DFT results

CrSe (space group P63/mmc) was studied in DFT-PBEsol, where its lattice parameter a equals 3.668 Å, its lattice constant c equals 5.809 Å, its density equals 6.425 g/cm^3, its mean nearest-neighbor separation equals 2.568 Å and its average nearest-neighbor distance around Cr (CN = 6) equals 2.568 Å. Measurements on CrSe (P63/mmc) find a = 3.684, c = 6.019 Å (diffraction) and a density of 6.1 g/cm³.